Simulation summary

Pd3Sb (space group Fm-3m) / PBEsol, harmonic / lowest Γ-point optical phonon frequency (PBEsol, negative if imaginary): 131 cm^-1 / PBEsol maximum zone-center phonon frequency without the nonanalytic term: 186 cm^-1 / min ω_ph(q) over cell-doubling q (PBEsol, < 0 if imaginary): -49 cm^-1 / most negative imaginary-mode wavenumber calculated with the PBEsol functional (0 if none): -49 cm^-1 / highest phonon frequency calculated with PBEsol: 197 cm^-1
KAg2PS4 (space group I-42m), gap: HSE06, wavelength: 589, thickness: 500 / r2SCAN with independent particles and HSE06's gap, at 589 nm / real part of the refractive index at 589 nm (provided the direct gap exceeds the photon energy): 2.42 / Δn at 589 nm (for hν < direct E_g): 0.150
BaPtC3 (space group P6/mmm) / a learned potential, on a structure that the potential relaxed and DFT didn't / volume after relaxation with a machine-learning interatomic potential instead of DFT: 15.97 A^3/atom / energy of formation ΔE_f from a machine-learned interatomic potential at the geometry optimized with that potential rather than DFT: -0.314 eV atom⁻¹ / energy relative to competing phases from a machine-learning potential, on a geometry optimized with the potential but not with DFT: 24 meV atom⁻¹
Tl2GeI4 (space group Pbam) / r2SCAN+rVV10 / ΔH_f: -0.52 eV atom⁻¹
paraelectric LiNbO3 (space group R-3c) / HSE06 / ε_∞: 5.18 / minimum optical phonon frequency at q = 0: -224 cm^-1 / maximum phonon frequency ω_max at Γ (with NAC): 907 cm^-1 [experimental value: LiNbO3 (R3c): electronic permittivity 4.5 (single crystal, at 1060 nm, square of refractive index at 1.06 um)]
BaGe2 (space group P-3m1) / isotropic Eliashberg theory in PBEsol / superconducting critical temperature T_c from the isotropic Eliashberg equations: 0.0 K
GaSeCl7 (space group R3m) / r2SCAN+D4 / D_calc: 2.38 g/cm^3 / formation energy ΔE_cp relative to the most competing phases: 19 meV atom⁻¹
MgPd2In (space group Fm-3m) / r²SCAN / average volume per atom: 16.6 A^3/atom
CsLaHg2Cd2 (space group P-3m1) / phonons alone in r2SCAN, at 300 K / electron λ_mfp (300 K, r2SCAN): 3.9 nm
BaIn2Ga2 (space group I4/mmm) / phonons alone in r2SCAN, at 300 K / electron λ_mfp (300 K, r2SCAN): 14.9 nm
Li4MoO5 (space group Cc), gap: HSE06, wavelength: 1550, thickness: 500 / an independent-particle absorption spectrum (r2SCAN+rVV10, shifted to HSE06's gap) / ν_d: 18.6
BaGa2SnSe6 (space group P1) / r²SCAN / minimum optical phonon frequency at q = 0: 39 cm^-1 / highest Γ-point phonon frequency without LO–TO splitting: 266 cm^-1
Cs2CdF4 (space group I4/mmm) / r²SCAN / ΔH_f: -2.78 eV atom⁻¹
NaCuO2 (space group C2/m) / r²SCAN / D_calc: 4.32 g/cm^3 / crystal binding energy relative to isolated atoms: 3.82 eV atom⁻¹
SrZnSnSe4 (space group Ama2) / r2SCAN+rVV10 / ΔH_f: -1.10 eV atom⁻¹
Cr2B3 (space group Cmcm) / r²SCAN / average volume per atom: 8.1 A^3/atom [experimental value: volume 8.10 Å³/atom (diffraction)]